- CaIn (Pm-3m), uniaxial [111] strain of +1%: PET-MAD-S 1.6 (machine-learned potential) average volume per atom 28.4 Å^3/atom
- PbHfO₃ (Amm2), (100) in-plane biaxial strain of +2.4%: DFT (r2SCAN) average volume per atom 14.6 Å^3/atom [experiment: unstrained PbHfO3 (Pbam): volume = 14.10 Å³/atom (100 K, diffraction)]
- Hg₂SeTe (P-4m2), uniaxial [001] strain of -3%: Stillinger-Weber (force field) average volume per atom 30.6 Å^3/atom
- NbMoRuCo (Pmmm), (100) in-plane biaxial strain of +1%: DFT (PBEsol) average volume per atom 14.1 Å^3/atom
- B₃AsSb₂ (P3m1): DFT (PBEsol) average volume per atom 16.4 Å^3/atom
- pyrite-type PtP2 (Pa-3), +3% biaxial strain in the (001) plane: DFT (PBEsol) average volume per atom 16.2 Å^3/atom [experiment: unstrained PtP2 (Pa-3): volume = 15.40 Å³/atom (diffraction)]
- Hf₂S₃Se (P3m1): PBE+D3(BJ) average volume per atom 22.0 Å^3/atom
- Y₃PbC (Pm-3m): DFT (PBE) average volume per atom 23.8 Å^3/atom
- Cd₂HgTe₃ (I-4m2): PET-OMat-S (machine-learned potential) average volume per atom 36.6 Å^3/atom
- AuAgIn₂Sn₆ (C2): DFT (PBE) average volume per atom 26.7 Å^3/atom
- rock-salt CaS (Fm-3m), pressurized to 1.5 GPa: PBE+D3 average volume per atom 22.3 Å^3/atom [experiment: CaS (Fm-3m) at ambient pressure: volume = 23.03 Å³/atom (diffraction)]
- WTa₃O₈ (Pmmm): PET-MAD-S 1.6 (machine-learned potential) average volume per atom 11.5 Å^3/atom
- Zr₂TiPtSi₄ (Pm), (001) in-plane biaxial strain of -1%: DFT (r2SCAN) average volume per atom 16.8 Å^3/atom
- NbMo3Se8 (P-6m2): GFN1-xTB (tight binding) (remark: doubtful: it relaxed to a cell whose proportions differ from the given one's by over 8%) average volume per atom 19.4 Å^3/atom
- AlB₂ (P6/mmm), (10-10) in-plane biaxial strain of +1.5%: WC average volume per atom 8.9 Å^3/atom
- CoSb6Se2 (P-62m): PET-OMat-S (machine-learned potential) average volume per atom 24.9 Å^3/atom
- Pb₃CdTe₄ (Imma), (100) in-plane biaxial strain of -0.8%: GFN1-xTB (tight binding) average volume per atom 29.4 Å^3/atom
- InAlSb₂ (Cm), uniaxial [001] strain of +1%: MACE-MPA-0 (machine-learned potential) average volume per atom 32.9 Å^3/atom
- BaSrNiAsO₆ (P4/nmm): PET-OMat-S (machine-learned potential) average volume per atom 12.6 Å^3/atom
- WO₂Cl (P4/mmm): PW91 average volume per atom 17.8 Å^3/atom
- MgZn₇O₈ (Cm), uniaxial [100] strain of +1%: PBE+D3(BJ) average volume per atom 12.1 Å^3/atom
- fcc Au: DFT (PBEsol) average volume per atom 17.0 Å^3/atom [experiment: volume = 16.88 Å³/atom (293 K, diffraction)]
- SnGeSeTe (Amm2), (001) in-plane biaxial strain of -2.25%: DFT (PBE) average volume per atom 27.6 Å^3/atom
- spinel Na₂WO₄, uniaxial [111] strain of -4.5%: DFT (r2SCAN) average volume per atom 13.2 Å^3/atom [experiment: unstrained Na2WO4 (Fd-3m): volume = 13.59 Å³/atom (298 K, diffraction)]
- Ru4SiPd (P-6m2): DFT (PBE) average volume per atom 14.1 Å^3/atom
- TiPtSe₄ (P2/m), pressurized to 2 GPa: PBE+D3(BJ) average volume per atom 19.9 Å^3/atom
- Cd₄TeS₃ (P-43m), uniaxial [111] strain of +2.4%: PET-MAD-S 1.6+D3(BJ) (machine-learned potential) average volume per atom 27.4 Å^3/atom
- NaMgP (P4/nmm): DFT (r2SCAN) average volume per atom 21.3 Å^3/atom
- Li2HOI (Pnma): SevenNet-l3i5 (machine-learned potential) average volume per atom 19.8 Å^3/atom [experiment: volume = 19.12 Å³/atom (diffraction)]
- AuReO₄ (I4₁/a): DFT (PBEsol) (remark: doubtful: it relaxed to a cell whose proportions differ from the given one's by over 8%) average volume per atom 13.6 Å^3/atom
- NbSF₂ (P4/mmm): revPBE average volume per atom 20.1 Å^3/atom
- Ta₂Ru₂IrCo₃ (C2/m), (001) in-plane biaxial strain of +0.75%: DFT (PBEsol) average volume per atom 13.3 Å^3/atom